TiNb2RuN4 [P-3m1], on the lattice of TiMo2RuN4
functional: r2SCAN+SOC
calculated band gap: 0.00 eV

NbIrPb [F-43m], on the lattice of NbIrSn
functional: HSE12s
calculated band gap: 1.46 eV

Nb4PdAg [Cmmm]
functional: HSE06
calculated band gap: 0.00 eV

Ca2InGaN2 [P4mm], at 9 GPa
functional: LDA
calculated band gap: 0.00 eV

MoRuAu [Fmm2]
functional: r2SCAN+SOC
calculated band gap: 0.00 eV

Sn4Se3S [Cm]
functional: HLE16
calculated band gap: 1.64 eV
measured: Sn4Se3S (alloy, Pnma): band gap = 0.99 eV (77 K)

tetragonal perovskite SZO
functional: HSE06
calculated band gap: 5.22 eV

Mg2STe [P3m1], at 4 GPa
functional: PBE0
calculated band gap: 3.17 eV

Hf2VMo2 [R-3m]
functional: r2SCAN+rVV10
calculated band gap: 0.00 eV

Ta3Zr2CN4 [P3m1]
functional: SCAN
calculated band gap: 0.00 eV

hafnium ditelluride [P63mc], biaxially strained by +1% in the (0001) plane
functional: optB88-vdW
calculated band gap: 0.00 eV

B2AsP [P-4m2]
functional: LAK
calculated band gap: 1.63 eV

TiPdGe [P-62m], biaxially strained by +1.2% in the (0001) plane
functional: GGA-PBEsol
calculated band gap: 0.00 eV

Ta3VC2Si2 [Pm]
functional: SOGGA
calculated band gap: 0.00 eV

cuprous chromite [Cmcm]
functional: HSE06
remark: doubtful
calculated band gap: 3.29 eV
measured: CuCrO2 (R-3m): band gap = 3.2 eV

Cs2MgCdAs2 [P-4m2]
functional: HSE06
calculated band gap: 1.27 eV

NaLiCuPS4 [I-4], +1.6% biaxial (001) strain at constant perpendicular cell length
functional: HISS
calculated band gap: 3.71 eV

Ag2GeSeTe2 [Cmc21]
functional: HSE06
calculated band gap: 0.57 eV

Ge3PbC4 [Pm]
functional: GFN1-xTB (tight binding)
calculated band gap: 0.00 eV

Cd2Zn2Se3Te [Cm]
functional: GGA-PBEsol
calculated band gap: 0.68 eV

Mg2ZnIn [Cmmm], with the lattice vectors of Mg2AuIn
functional: HSE06
calculated band gap: 0.00 eV

SnGeSb2S5 [R3m]
functional: HSE06
calculated band gap: 0.16 eV

Si3C [P3m1]
functional: SCAN
calculated band gap: 0.00 eV

In3Ga5P2As6 [R3m]
functional: r2SCAN+D4
calculated band gap: 0.36 eV